Calculated properties

When Ni4Si3 (Pmc2_1, No. 26) is calculated with r²SCAN, the mean atomic volume is 11.4 Å^3/atom.
We ran r2SCAN+U+rVV10 on ZnNiSb2O5 (P1, No. 1) and found that its mean atomic volume is 13.9 Å^3/atom.
We ran r²SCAN on Ti2TcO6 (Pnnm, No. 58) and found that its mean atomic volume is 10.6 Å^3/atom.
We ran r2SCAN+rVV10 on CoGa2VTe6 (P63/mmc) and found that its mean atomic volume is 26.9 Å^3/atom.
When MgWAg2 (Fm-3m, No. 225) is calculated with r²SCAN, the mean atomic volume is 17.4 Å^3/atom.
We ran r²SCAN on Y3VAl12C12 (P-3m1, No. 164) and found that its mean atomic volume is 12.1 Å^3/atom.
When Co3AsP (R3m) is calculated with r2SCAN+rVV10, the mean atomic volume is 12.0 Å^3/atom.
We ran r2SCAN+rVV10 on Mg2CrBi (I4/mmm, No. 139) and found that its mean atomic volume is 22.1 Å^3/atom.
We ran r²SCAN on Ba2Bi3 (Immm, No. 71) (spin-restricted) and found that its mean atomic volume is 39.4 Å^3/atom. In the lab, Ba2Bi3 (Immm) shows a volume of 38.43 Å³/atom (293 K, diffraction).
We ran r2SCAN+rVV10 on CeNb2Sb4 (P4/mmm) and found that its mean atomic volume is 25.7 Å^3/atom.
When ZrCoPd2 (Cm, No. 8) is calculated with r²SCAN, the mean atomic volume is 15.2 Å^3/atom.
When SnN2O6 (P2_1, No. 4) is calculated with r2SCAN+rVV10, the mean atomic volume is 12.2 Å^3/atom.
We ran vdW-DF-cx on Ac2NI3 (P-1) (no spin) and found that its mean atomic volume is 34.1 Å^3/atom.
When Tm5OsTe4 (C2/m) is calculated with r2SCAN+rVV10, the mean atomic volume is 27.5 Å^3/atom.
We ran r2SCAN+U on Cd4Zn7CoMo12O48 (P1, No. 1) and found that its mean atomic volume is 11.4 Å^3/atom.
We ran r²SCAN on W3N5 (C2/m, No. 12) and found that its mean atomic volume is 11.3 Å^3/atom.
When CaCo3Cu5 (P3m1, No. 156) is calculated with r²SCAN, the mean atomic volume is 13.4 Å^3/atom.
We ran r2SCAN+U on Sr2LaCoO5 (C2, No. 5) and found that its mean atomic volume is 14.4 Å^3/atom.
When Cr2GaC (chromium gallium carbide) (R-3m, No. 166) is calculated with r²SCAN, the mean atomic volume is 11.9 Å^3/atom.
When CrNb2O6 (P4_2/mnm, No. 136) is calculated with r2SCANh, the mean atomic volume is 11.1 Å^3/atom.
When NiSiN2 (P4_2/mmc, No. 131) is calculated with r²SCAN, the mean atomic volume is 9.4 Å^3/atom.
We ran r²SCAN on KTmAgO2 (Pc, No. 7) and found that its mean atomic volume is 16.0 Å^3/atom.
We ran r²SCAN on Y3Mg2NbN6 (C2/m, No. 12) and found that its mean atomic volume is 12.6 Å^3/atom.
We ran r2SCAN+rVV10 on ordered ZnZr0.5Ti0.5Te3 (Pmn2_1, No. 31) and found that its mean atomic volume is 28.7 Å^3/atom.